Simulation summary

Compound, Symmetry, System, Functional, Remark, Result, experiment
spinel Sn3N4, -, -, DFT-PBE, -, volume per atom 13.6 Å³/atom, -
Li2CuF4, P21/c, -, DFT-r2SCAN, -, largest single-site spin moment (m_max) 0.746 μB, -
tetragonal GeO2, -, relaxed from the Pnnm structure, HSE06@PBE, -, calculated min. direct gap 2.955 eV, "band gap 4.68 eV (rutile, 10 K, optical absorption)"
SnSi7Ge8, Cm, -, DFT-r2SCAN, doubtful: it includes the strain energy of another functional's geometry, enthalpy of formation 0.04 eV atom⁻¹, -
NaEuHfWO6, F-43m, -, SevenNet-0 (machine-learned potential), -, volume per atom 13.4 Å³/atom, -
CuCs2F4, "I4/mmm, No. 139", in the unit cell of Cs2AgF4, optB88-vdW, -, magnetic moment 0.00 μ_B/atom, -
rutile HfO2, -, uniaxial [100] strain of -3%, WC, -, strain energy 4.590 meV atom⁻¹; longitudinal stress in uniaxial tension (+) or compression (−) -3.754 GPa, -
IrCoAl2, P4/mmm, -, DFT-r2SCAN, -, magnetic moment 0.10 μ_B/atom, -
CsMgF3, Pm-3m, -, HSE06@PBE, -, calculated band gap 9.15 eV, -
BaCuB2O5, C2, -, PBE+D3, -, calculated band gap 2.02 eV, -
Sc3GaO6, "R3, No. 146", -2% (0001) biaxial strain, PET-OMAD-S (machine-learned potential), -, volume per atom 10.8 Å³/atom, -
BaCaZr2O6, Pmm2, -, DFT-PBEsol, -, G_H 66.26 GPa; Young's modulus E in the Hill approximation 171.8 GPa; Voigt-Reuss-Hill Poisson ratio ν_VRH 0.296; longitudinal wave velocity of the polycrystalline aggregate 6.601 km s⁻¹; polycrystalline shear wave velocity 3.550 km s⁻¹, -
MoWSe2Te2, "P3m1, No. 156", -1% (0001) biaxial strain, rev-vdW-DF2, -, m_h* (harmonic average over directions) 1.387 m0; strain energy 2.718 meV atom⁻¹; average in-plane stress (tensile positive) -1.870 GPa, -
BiCoZr, "F-43m, No. 216", uniaxial [110] strain of -0.75%, DFT (LDA), -, strain energy 0.599 meV atom⁻¹; longitudinal stress in uniaxial tension (+) or compression (−) -1.353 GPa, -
K2Mn2PAs, P4mm, -, DFT-PBE, -, mass density 2.816 g/cm^3; mean nearest-neighbor separation 2.717 Å; lattice constant a 4.063 Å; cell length c 10.50 Å; average of the 13 shortest interatomic distances from the K site 3.722 Å, -
B4N3P, "Cm, No. 8", -0.75% (001) biaxial strain, GFN1-xTB (tight binding), -, volume per atom 7.3 Å³/atom, -